Simulation summary

1. CuNi (space group Pm-3m): r2SCAN (remark: doubtful) average DOS within approximately ±0.2 eV of the Fermi level 1.143 states/eV per atom, DOS spin polarization near EF -74.25 %
2. α-gallium nitride, lattice parameters set to AlN values: LDA (remark: without LO-TO splitting) highest optical phonon frequency at Γ 777 cm-1 [experiment: unstrained GaN (P63mc): highest zone-centre phonon = 692 cm⁻¹ (300 K, inelastic x-ray scattering)]
3. ordered Ga0.625Al0.375P0.375As0.625 (space group P3m1): PET-OMAD-S (machine-learned potential) (remark: without LO-TO splitting) highest optical phonon frequency at Γ 426 cm-1
4. TiWCu4 (space group F-43m): PET-OMat-S (machine-learned potential) K0 161 GPa
5. Al10NbW (space group P312), ε_[0001] = -3%, uniaxial: vdW-DF (remark: doubtful) average DOS within approximately ±0.4 eV of the Fermi level 0.297 states/eV per atom
6. ZrZn4N2As2 (space group P4/mmm): PBEsol volumetric mass density 6.482 g cm⁻³, ⟨dNN⟩ 2.197 Å, unit-cell parameter a 3.890 Å, lattice parameter c 8.983 Å, average N-site bond length (4 nearest neighbors) 2.047 Å
7. ordered Ge0.4Si0.6 (space group Cm), (010) in-plane biaxial strain of -1%: CHGNet 0.3.0 (machine-learned potential) volume 21.6 A^3/atom
8. VZrS4, isolated sheet: PBEsol ⟨dNN⟩ 2.403 Å, thickness d from the bottommost to the topmost atom 2.977 Å, unit-cell parameter a 3.407 Å, lattice parameter b 5.918 Å, average Zr-site bond length (6 nearest neighbors) 2.518 Å
9. ZnCa3O4 (space group P-6m2): PBE harmonic average of the effective mass of holes over crystal directions 2.077 m_0, shear modulus (VRH average) 29.99 GPa, isotropic Young's modulus in the Voigt–Reuss–Hill (VRH) scheme 80.90 GPa, elastic constant C11 110.0 GPa, elastic constant C12 88.76 GPa
10. cubic TaBiBa2O6 (space group Fm-3m): SevenNet-l3i5 (machine-learned potential) volume 16.4 A^3/atom
11. Cd6SSe3Te2 (space group C2/m): r2SCAN average DOS within approximately ±0.4 eV of the Fermi level 0.186 states/eV per atom
12. VTaTi2Ge2Si6 (space group C2): PET-OMat-S (machine-learned potential) volume 14.4 A^3/atom
13. VMo (space group Cmmm): MACE-MPA-0 (machine-learned potential) formation energy from the elements -0.10 eV atom⁻¹
14. Ta2O5 (space group Cmmm): PBEsol (remark: without LO-TO splitting) highest optical phonon frequency at Γ 849 cm-1
15. Sn2Ge3Se3Te2 (space group R3m): PET-OMAD-S (machine-learned potential) formation energy from the elements -0.26 eV atom⁻¹
16. Ni2GeSi (space group Pmn21): r2SCAN average DOS within approximately ±0.2 eV of the Fermi level 0.243 states/eV per atom
17. CuZn2O3 (space group C2): PBE computed band gap Eg 0.00 eV
18. Sc2GaAl2N5 (space group R3m): PBEsol volume 12.1 A^3/atom
19. ordered Sn0.5Si0.5O2 (space group C2), (100) in-plane biaxial strain of +3%: PBE total energy per atom referenced to zero strain 5.084 meV atom⁻¹, mean in-plane normal stress in the tension-positive convention 1.758 GPa
20. Sn4AuGd2 (space group P-4m2), ε_[100] = -1.2%, uniaxial: PBEsol lattice parameter c 9.006 Å, volumetric mass density 9.205 g cm⁻³, ⟨dNN⟩ 2.943 Å, minimum distance from Gd to its nearest neighbors 2.979 Å, first-shell Gd bond distance (max.) 3.701 Å, average Poisson strain 0.448 %
21. SnSe, sheet: HSE06@PBE computed minimum direct energy gap 1.115 eV
22. NbAlN2 (space group R-3m): LDA volumetric mass density 6.646 g cm⁻³, ⟨dNN⟩ 2.055 Å, unit-cell parameter a 2.873 Å, lattice parameter c 15.50 Å, average Al-site bond length (6 nearest neighbors) 2.003 Å
23. Al2B3N3P2 (space group Cm), at 10 GPa: HSE03 computed minimum direct energy gap 2.090 eV
24. ordered Si0.5Ge0.375Sn0.125 (space group Pm): PBEsol volume 22.5 A^3/atom